LaTi2NbO7 [No. 63], on the lattice of LaY2NbO7 by PBE -> maximum local spin moment 0.633 μB
MgMnTe2 [No. 115], +2.4% uniaxial strain along [001], other dimensions held by r2SCAN -> maximum local spin moment 4.393 μB
EuZn2Ge2 [No. 129], +3% biaxial strain in the (110) plane by PBEsol -> maximum local spin moment 6.559 μB, energy difference ΔE with respect to the unstrained lattice 13.77 meV atom⁻¹, average of the two in-plane principal stresses (tension taken as positive) 3.770 GPa
Ba2LaRuO6 [No. 148], at 10 GPa by PBE -> maximum local spin moment 1.971 μB; vs experiment: Ba2LaRuO6 (P-1) at ambient pressure: ordered moment = 1.96 μB (powder, for Ru, neutron diffraction)
FeInO3 [No. 155] by r2SCAN (remark: not the ground state) -> maximum local spin moment 3.940 μB
Cs6K3MnSb4 [No. 194] by PBE -> maximum local spin moment 3.810 μB
RbCoFeF6 [C2/m] by r2SCAN -> maximum local spin moment 4.250 μB
K4MnNi3F12 [R-3m] by PBE+U -> maximum local spin moment 4.650 μB
SrMnBi2 [No. 119] by PBEsol -> maximum local spin moment 3.718 μB; vs experiment: SrMnBi2 (I4/mmm): ordered moment = 3.75 μB (single crystal, for Mn, 10 K, single-crystal neutron diffraction)
La2NiSnO6 [No. 14], +0.5% biaxial strain in the (001) plane by r2SCANh -> maximum local spin moment 1.711 μB
Ca2VNi3O8 [P2/c] by r2SCAN -> maximum local spin moment 1.590 μB
NaMnAs [No. 129], +6.75% shear strain between [110] and [001] by PBE -> maximum local spin moment 3.427 μB, energy difference ΔE with respect to the unstrained lattice 6.547 meV atom⁻¹, τ 1.560 GPa; vs experiment: unstrained NaMnAs (tetragonal Cu2Sb-type, P4/nmm): ordered moment = 4 μB (powder, for Mn, neutron diffraction)
Tl2CoCrF7 [Imma] by r2SCAN -> maximum local spin moment 2.880 μB
9R-barium manganite by PBE (remark: not the ground state) -> maximum local spin moment 2.769 μB; vs experiment: BaMnO3 (hexagonal, P63/mmc): ordered moment = 3 μB (for Mn, 1.8 K)
Cs3NiF5 [P4/mbm] by PBE+U -> maximum local spin moment 1.780 μB
Li2MnN2 [P-3m1] by PW91 -> maximum local spin moment 2.790 μB
Ba2FeNbO6 (barium iron niobate) [No. 139] by revTPSS -> maximum local spin moment 4.013 μB
NiZr2O5 [Cmcm] by PBE+U -> maximum local spin moment 1.800 μB
Co5SiC2 [I4/mcm] by PBE -> maximum local spin moment 0.160 μB
Li2MnO2 [No. 164], +1% uniaxial strain along [0001] by PBE+U -> maximum local spin moment 4.539 μB
AgInV2O6 [No. 123], at 8 GPa by PBEsol (remark: doubtful) -> maximum local spin moment 0.214 μB
CoPdGa [No. 62] by PBE -> maximum local spin moment 1.000 μB
NdPO4 (neodymium phosphate) [No. 180] by PBEsol -> maximum local spin moment 2.823 μB
PdNi2 [No. 139], spins alternating (100) planes by PBE -> maximum local spin moment 0.000 μB, total energy relative to the FM-initialised calculation 68.59 meV per Ni atom